crystal	symmetry	system	functional	remark	electron affinity (EA) [eV]	experimental value
rhombohedral Bi2 Mn1 S4	R-3m	two-dimensional (2D) nanosheet, 1L	rev-vdW-DF2	-	4.86	-
rock-salt RbCl	Fm-3m	(001) surface, 6.7 Å film	DFT-PBE	-	1.31	RbCl (Fm-3m): electron affinity = 0.5 eV (film, photoelectric yield with synchrotron radiation)
wurtzite ZnTe (11-20)	-	slab thickness = 8.6 Å	DFT (LDA)	-	3.47	ZnTe (F-43m): electron affinity = 3.5 eV (300 K)
monoclinic K1 Sb2 (010)	C2/m	slab thickness = 6.3 Å	DFT-PBE	-	2.38	-
orthorhombic Mo1 O6 W1	Pmn2_1	two-dimensional (2D) nanosheet, 2-layer slab	DFT (LDA)	-	7.93	-
In3GaN4	Cm	(010) surface, 3.4 Å film	SCAN	-	4.17	-
zinc-blende InP	F-43m	(110) surface, 12.6 Å film	DFT-r2SCAN	-	4.10	electron affinity = 4.38 eV (single crystal, (110) face, photoelectric threshold minus gap)
In3GaSe4	Pm	sheet, 2 layers	PBE0@PBE	doubtful	4.14	-
rhombohedral Al1 Ga1 N2 (11-20)	R3m	slab thickness = 9.4 Å	PBE+D4	-	3.58	-
tetragonal Ge1 O4 Sn1 (001)	I4_1/a	slab thickness = 5.4 Å	DFT-PBE	-	6.18	-
4H-Ge (0001)	-	20.0 Å slab, dangling bonds saturated with H	RPBE	-	3.93	-
rhombohedral Sb2 Te3	R-3m	two-dimensional (2D) nanosheet, 2-layer slab	PBE+D3(BJ)	-	4.26	-
rhombohedral Ga1 In1 Se1 Te1	R3m	two-dimensional (2D) nanosheet, 3-layer slab	DFT (LDA)	doubtful	5.13	-
MgZnO2	Pmc21	(010) surface, 5.6 Å film	DFT (LDA)	-	3.52	-
2H-WTe2	-	two-dimensional (2D) nanosheet, 1L	DFT (LDA)	-	3.68	-
rhombohedral Bi2 Ge1 Te4	R3m	two-dimensional (2D) nanosheet, 1L	r2SCAN+rVV10	doubtful	4.74	-